Computed values

r2SCAN run on Hf₄CO (space group Pmm2, No. 25) finished: volume = 16 Å³/atom
PBEsol run on AlAg₆Ni (space group P4/mmm, No. 123) finished: bulk modulus = 128 GPa
PBEsol+DMFT run on NbZr₂Sb (space group P4/mmm, No. 123) finished: largest lasting moment of a d shell in the paramagnet = 0.130 μB, largest instantaneous moment of a d shell = 1.720 μB, mass enhancement of the quasiparticles = 1.062
rVV10 run on C₄H₉NO₄S (space group Pc, No. 7) finished: calculated smallest direct gap = 3.991 eV
PBEsol run on GaIn₆As₇ (space group R3, No. 146), on the lattice of In6GaP7 (remark: doubtful: the gap is so narrow that the bands may be inverted) finished: hole mass (harmonic mean over directions) = 0.052 m_e
PBEsol+SOC run on AuCo₄Ta (space group F4̄3m, No. 216) finished: density of states within about 0.2 eV of the Fermi level = 1.474 states/eV per atom, largest spin moment on one atom = 0.783 μB, largest orbital moment on one atom, in size = 0.055 μB
LAK run on Au₅Ir (space group C2/m, No. 12) finished: net magnetic moment = 0.1 μB/atom
SCAN+rVV10 run on Zr₄HfC₄P (space group I4/mmm, No. 139) (remark: doubtful: it includes the strain energy of another functional's geometry) finished: formation energy = -1.0 eV/atom
PBEsol run on NiAu4Cu3 (space group Pmmm) finished: density of states within about 0.2 eV of the Fermi level = 0.431 states/eV per atom
MACE-MPA-0 (machine-learned potential) run on ordered Ba₀.₅Sr₀.₅Co₂O₄ (space group P3̄, No. 147) finished: volume = 15 Å³/atom
HSE06+D3(BJ) run on C₁₂H₁₆CdN₂Se₈ (space group C2/m, No. 12) finished: calculated band gap = 1.7 eV
HSE06 run on In₂AgCuS₃Te (space group Cm, No. 8) finished: density = 5.185 g/cm³, mean distance to the nearest neighbour = 2.440 Å, lattice constant a = 8.152 Å, lattice constant b = 8.343 Å, lattice constant c = 7.110 Å, β of the conventional cell = 124.1 °
rev-vdW-DF2 run on Ac₂SiI₂ (space group P3̄m1, No. 164) finished: lowest optical phonon at the zone centre (negative if imaginary) = 48.99 cm⁻¹
vdW-DF run on C₄H₁₂Sb₁₀S₈ (space group P1̄, No. 2), at 2 GPa finished: calculated smallest direct gap = 0.872 eV
r2SCAN run on LaAgIn5 (space group P4/mmm), -1.5% biaxial strain in the (001) plane finished: calculated band gap = 0.0 eV
SevenNet-0 (machine-learned potential) run on yttrium oxyfluoride (space group P6₃/mmc, No. 194) finished: volume = 14 Å³/atom; vs experiment: YOF (R-3m): volume = 13.10 Å³/atom (diffraction)
PBEsol run on Zn₂YAl (space group Fm3̄m, No. 225) (remark: doubtful: differences from other cells or methods may come from unequal k-meshes, smearings or other settings) finished: shear modulus (Hill average) = 24.82 GPa, Young's modulus (Hill average) = 67.48 GPa, elastic constant C11 = 112.0 GPa, elastic constant C12 = 64.05 GPa, elastic constant C44 = 25.38 GPa
r2SCAN run on SrPdF5 (space group Immm), on the lattice of CaPdF5 finished: mean distance to the nearest neighbour = 1.985 Å, mean distance from the Sr site to its 6 nearest neighbours = 2.354 Å
HSE06 run on ordered Hf₀.₅Ti₀.₅O₂ (space group P2₁2₁2₁, No. 19) finished: calculated smallest direct gap = 4.240 eV
PBEsol run on IrInF₆ (space group R3̄, No. 148) finished: formation energy = -1.9 eV/atom
BEEF-vdW run on BaEuIrZn6 (space group P3m1), on the lattice of BaCaIrZn6 finished: density of states within about 0.2 eV of the Fermi level = 0.578 states/eV per atom, spin polarisation near the Fermi level = 18.09 %, largest spin moment on one atom = 6.578 μB
MACE-MPA-0 (machine-learned potential) run on CoAuMnGe (space group F4̄3m, No. 216) finished: volume = 15 Å³/atom
r2SCAN run on ScPd₂Te₃ (space group P3̄m1, No. 164) (remark: without LO-TO splitting) finished: highest zone-center phonon frequency = 205 cm-1
r2SCANh run on X2-YSO, -2% biaxial strain in the (001) plane finished: calculated band gap = 6.4 eV; vs experiment: unstrained Y2SiO5 (C2/c): optical gap = 6.69 eV (8 K)
LDA run on Cs6BiSbSe6 (space group R3m) finished: calculated band gap = 1.5 eV
MACE-MPA-0 (machine-learned potential) run on KHf2PbO6 (space group C2/c) finished: bulk modulus = 44 GPa
r2SCAN run on InPd6Te (space group P4/mmm) finished: elastic constant C33 = 194.3 GPa, elastic constant C44 = 51.56 GPa, Poisson's ratio (Hill average) = 0.369, longitudinal speed of sound in a polycrystal = 4.353 km/s, transverse speed of sound in a polycrystal = 1.981 km/s, elastic Debye temperature = 262.2 K
PBEsol run on FrNa2LiCu2P2 (space group C2/m), at 2 GPa finished: lattice constant a = 9.243 Å, lattice constant b = 5.382 Å, lattice constant c = 7.252 Å, density = 4.607 g/cm³, mean distance to the nearest neighbour = 2.596 Å, shortest distance from P to its first shell of neighbours = 2.207 Å
r2SCAN+SOC run on lead iron tantalate (space group P4/mmm, No. 123), -3.6% biaxial strain in the (110) plane, other dimensions held (remark: not the ground state) finished: density of states within about 0.2 eV of the Fermi level = 0.107 states/eV per atom, largest spin moment on one atom = 3.992 μB, largest orbital moment on one atom, in size = 0.027 μB; vs experiment: unstrained Pb2FeTaO6 (alloy, R3m): ordered moment = 3.08 μB (for Fe, 10 K, neutron powder diffraction)
RPA@r2SCAN run on Mo₂TiSiN₂ (space group P4mm, No. 99) finished: formation energy = -0.2 eV/atom
HSE06 run on ZnGa2S2TeSe (space group P1), +1.6% uniaxial strain along [001] finished: lattice constant a = 5.558 Å, lattice constant b = 5.579 Å, lattice constant c = 6.696 Å, density = 4.590 g/cm³, mean distance to the nearest neighbour = 2.378 Å, longest distance from Ga to its first shell of neighbours = 2.602 Å
PBEsol run on lead telluride (space group P6₃/mmc, No. 194), started as NiAs type finished: volume = 34 Å³/atom; vs experiment: PbTe (Fm-3m): volume = 33.73 Å³/atom (diffraction)